Simulation summary

GGA-PBEsol gives a (10-11)-oriented lanthanum yttrium oxide surface [P6/mmm, No. 191] (12.1 Å thick film) a computed band gap of 2.2 eV.
HISS gives a (100)-oriented HgFr<sub>2</sub>F<sub>2</sub>Cl<sub>2</sub> surface [I4/mmm, No. 139] (7.4 Å thick film) a computed band gap of 4.1 eV.
LDA predicts that a (0001) film of TaAlSi (about 11 Å thick) has a computed band gap of 0.0 eV.
B3PW91 gives perovskite lanthanum indate a computed band gap of 4.6 eV.
In experiments on bulk BaAu5 (P6/mmm), the band gap is 0 eV (a metal, no gap). HISS gives the (10-10) surface of BaAu5 [P6/mmm] (12.0 Å film) a computed band gap of 0.0 eV.
Experimentally, YVO4 (zircon, I41/amd) has a band gap of 3.8 eV (single crystal, optical absorption and reflectance). HSE predicts that scheelite-type yttrium orthovanadate has a computed band gap of 4.5 eV.
LDA gives Y4SiPSe2 [P2/m] a computed band gap of 0.0 eV.
HSE03 gives a (10-10)-oriented Sn<sub>2</sub>Al<sub>3</sub>RuY<sub>3</sub> surface [P-62m, No. 189] (18.6 Å thick film) a computed band gap of 0.0 eV.
r²SCAN gives MgCd3Se4 [P-43m] a computed band gap of 1.6 eV.
r2SCAN+D3(BJ)-ATM predicts that a (100)-oriented AlGaPd surface [I4mm, No. 107] (8.3 Å thick film) has a computed band gap of 0.0 eV.
HSE gives a (100)-oriented PtIrYSi<sub>2</sub> surface [P4/nmm, No. 129] (4.1 Å thick film) a computed band gap of 0.0 eV.
GAM predicts that a (100)-oriented ordered Cd<sub>0.4</sub>Zn<sub>0.6</sub>Se surface [I-4m2, No. 119] (8.2 Å thick film) has a computed band gap of 1.6 eV.